Task: estimate the r2SCAN result for Al2PAs (space group R3m).
Answer: calculated smallest direct gap 2.571 eV

Task: estimate the vdW-DF result for Cd5S3SeTe (space group Imm2).
Answer: calculated smallest direct gap 0.442 eV

Q: What does GFN1-xTB (tight binding) give for TiO2-II (space group Pbcn)?
A: The calculated smallest direct gap is 2.037 eV.
Experiment gives TiO2 (anatase, I41/amd) a smallest direct gap of 3.98 eV (experiment quoted from earlier work).

Task: estimate the GW (G₀W₀@PBE) result for ordered InP0.5As0.5 (space group P-4m2).
Answer: calculated smallest direct gap 0.815 eV

Task: estimate the PBE result for ScInAl2O6 (space group R3) (-3% uniaxial strain along [0001]).
Answer: calculated smallest direct gap 3.152 eV

Task: estimate the HSE06@PBE result for Al3P2As (space group Imm2) (+2.4% biaxial strain in the (001) plane).
Answer: calculated smallest direct gap 2.320 eV

Task: estimate the HSE06@PBE result for GeSi2N4 (space group Cc) (+2% biaxial strain in the (001) plane).
Answer: calculated smallest direct gap 4.546 eV

Q: What does r2SCAN give for ordered K0.5Li0.5Te (space group P6_3/mmc) (at 1.5 GPa)?
A: The calculated smallest direct gap is 0.203 eV.

Task: estimate the PBE result for α-quartz SiO2 (space group P3_221) (+1.2% biaxial strain in the (0001) plane).
Answer: calculated smallest direct gap 5.918 eV
Experiment gives unstrained SiO2 (P42/mnm) an optical gap of 8.75 eV (single crystal, 290 K, optical absorption threshold).

Q: What does r2SCAN give for wurtzite GaAs (space group P63mc)?
A: The calculated smallest direct gap is 0.962 eV.
In the lab, GaAs (F-43m) shows a band gap of 1.42 eV (300 K, bulk).

Task: estimate the HSE06@PBE result for a two-dimensional structure of As2S3 (on the lattice of As2Se3).
Answer: calculated smallest direct gap 1.376 eV

Q: What does PBEsol give for Ge (space group P4_32_12) (+1.5% uniaxial strain along [110])?
A: The calculated smallest direct gap is 0.292 eV.

Task: estimate the vdW-DF-C09 result for Ba2ZrPbO6 (space group P4/mmm) (-0.5% biaxial strain in the (110) plane).
Answer: calculated smallest direct gap 1.447 eV

Task: estimate the HSE06@PBE result for ZrPtS4 (space group P2/m) (+2.4% uniaxial strain along [010]) (remark: doubtful: the step to a band edge, which was taken from another method's bands, may not hold here).
Answer: calculated smallest direct gap 1.705 eV

Task: estimate the HSE06@PBE result for ZnBAlS4 (space group I-4).
Answer: calculated smallest direct gap 4.014 eV

Q: What does PBE0 give for WMoS4 (space group P-6m2)?
A: The calculated smallest direct gap is 2.855 eV.
Experimentally, Mo0.5W0.5S2 (alloy, 2H, P63/mmc) has a smallest direct gap of 1.94 eV (80 K, reflectance spectroscopy).